First-principles data

Within DFT (PBEsol), YN (P63/mmc) (applied [1-100]–[11-20] shear of +3%) (remark: doubtful) is found to have a one-third of the trace of the high-frequency dielectric tensor of 7.654 and a long-wavelength index of refraction (isotropic average) of 2.767.
H4SnP2F2 (C2/m) was studied in HSE06+D3(BJ), where its lowest optical phonon frequency at Γ (imaginary shown as negative) equals 70.49 cm-1.
La2InSi (Fm-3m) (on the lattice of La2InGa) was studied in r2SCAN meta-GGA, where its average nearest-neighbor distance ⟨d_NN⟩ equals 3.353 angstrom and its average distance from the Si site to its 8 nearest neighbors equals 3.353 angstrom.
Within DFT (PBEsol), RbSnInBr4Cl2 (C2) (-2.4% biaxial strain in the (001) plane, other dimensions held) is found to have a lowest optical phonon frequency at Γ (imaginary shown as negative) of -27.12 cm-1, a one-third of the trace of the high-frequency dielectric tensor of 3.524 and a long-wavelength index of refraction (isotropic average) of 1.877.
Within HSE06 hybrid DFT, YNaSeTe (R3m) is found to have a formation energy per atom of -1.7 eV per atom.
Within BEEF-vdW, InCu2CaS4 (I-42m) is found to have a near-Fermi-level density of states (DOS, window half-width ≈ 0.2 eV) of 0.308 states/eV per atom.
Within r2SCAN meta-GGA, ZnSr2O2Cl2 (C2/m) is found to have a formation energy per atom of -2.6 eV per atom.
Within r2SCAN meta-GGA, Be2Ge2P3Sb (C2) is found to have an average volume per atom of 19 Å3/atom.
Within r2SCAN meta-GGA, Zn2Mn6CN (Fm-3m) is found to have a calculated bandgap energy of 0.0 eV.
Within OFR2, GaNb2C MAX phase (biaxially strained by +2.4% in the (11-20) plane) is found to have a calculated bandgap energy of 0.0 eV.
Within DFT (PBEsol), AlZr2HfC4 (Pmmm) (remark: without LO-TO splitting) is found to have a highest Γ-point phonon frequency of 672 cm-1.
LiNaGeF6 (P312) was studied in DFT (PBEsol), where its average volume per atom equals 12 Å3/atom.
In the lab, NbBiBa2O6 (double perovskite, R-3) shows a band gap of 2.8 eV (film, 300 K, UV-vis-NIR absorption). NbBiBa2O6 (R-3) was studied in r²SCAN+D3(BJ)-ATM, where its calculated bandgap energy equals 2.4 eV.
Within PET-OMat-S (machine-learned potential), Y3As2Bi (P-3m1) (+1.6% (0001) biaxial strain, out-of-plane dimension fixed) is found to have an E_strained − E_unstrained of 6.051 meV atom⁻¹ and an average in-plane normal stress (+ tensile, − compressive) of 2.192 GPa.
In experiments on NiMg2 (P6222), the formation enthalpy is -51.9 kJ/mol. NiMg2 (I4/mcm) was studied in TPSS, where its formation energy per atom equals -0.1 eV per atom.
Within r2SCAN meta-GGA, Laves phase Bi2Cs is found to have an average volume per atom of 39 Å3/atom.
Within r2SCAN meta-GGA, Cu2AgCl4 (I-4) is found to have a near-Fermi-level density of states (DOS, window half-width ≈ 0.2 eV) of 1.115 states/eV per atom.
Within MACE-MPA-0 (machine-learned potential), PtCa2O4 (Cmmm) is found to have a bulk modulus K of 97 GPa.
SnInZn2Ba (I-4m2) was studied in r2SCAN meta-GGA, where its near-Fermi-level density of states (DOS, window half-width ≈ 0.2 eV) equals 0.354 states/eV per atom, its Drude plasma energy ħω_p averaged over directions equals 4.956 eV, its intraband plasma frequency ω_p (E ∥ ab) equals 5.638 eV, its c-axis unscreened plasma energy equals 3.179 eV, its orientation-averaged ρλ product equals 17.09 10⁻¹⁶ Ω m² and its (ρλ)_ab equals 13.82 10⁻¹⁶ Ω m².
Within DD-r²SCANH, AuLaO2 (R-3m) (biaxially strained by +1% in the (0001) plane) is found to have a calculated lowest direct bandgap of 4.496 eV.
Within Stillinger-Weber (force field), Zn2SSe (P3m1) (uniaxial strain ε = +0.75% along [0001]) is found to have an E_strained − E_unstrained of 0.442 meV atom⁻¹ and a uniaxial stress (+ tensile, − compressive) of 0.950 GPa.
PtSnTiS6 (R3) (biaxially strained by -2.4% in the (0001) plane) was studied in HSEsol+SOC, where its calculated bandgap energy equals 1.5 eV.
Sn2Cu (Pnnm) was studied in AM05, where its average volume per atom equals 22 Å3/atom.
Within SevenNet-l3i5 (machine-learned potential), NbTaGe (Fmmm) is found to have a lowest optical phonon frequency at Γ (imaginary shown as negative) of 83.61 cm-1.
Within r2SCAN meta-GGA, CuCNS (P63mc) (+5.4% shear strain between [0001] and [1-100]) is found to have an E_strained − E_unstrained of 1.268 meV atom⁻¹ and a shear stress of 0.450 GPa.
wurtzite MnTe (P63mc) was studied in DFT (PBEsol) (remark: not the ground state), where its magnetic moment equals 2.5 μB/atom.
Within r2SCAN meta-GGA, Ba4N2BrI (R-3m) is found to have a D_calc of 5.312 g/cm³, an average nearest-neighbor distance ⟨d_NN⟩ of 2.998 angstrom, a lattice parameter a of 4.175 angstrom, a unit-cell edge length c of 48.72 angstrom and an average distance from the Ba site to its 3 nearest neighbors of 2.814 angstrom.
PdPtNi2Ge2 (P4mm) was studied in r2SCAN meta-GGA, where its out-of-plane (c-axis) ρλ product equals 35.29 10⁻¹⁶ Ω m².
Measurements on unstrained KTaO3 (Pm-3m) find a band gap of 3.5 eV (powder, diffuse reflectance). Within HSE06 hybrid DFT, KTaO3 (Pm-3m) (-1.2% uniaxial strain along [001]) is found to have a calculated bandgap energy of 3.6 eV.
CuRhMg4 (P4/mmm) was studied in SevenNet-l3i5 (machine-learned potential), where its average volume per atom equals 17 Å3/atom.
SO2 (P1) (at 0.5 GPa) was studied in N12-SX, where its calculated bandgap energy equals 4.4 eV.
Within r²SCAN+SOC, HgMgSe2 (Pmn21) is found to have a formation energy per atom of -0.9 eV per atom.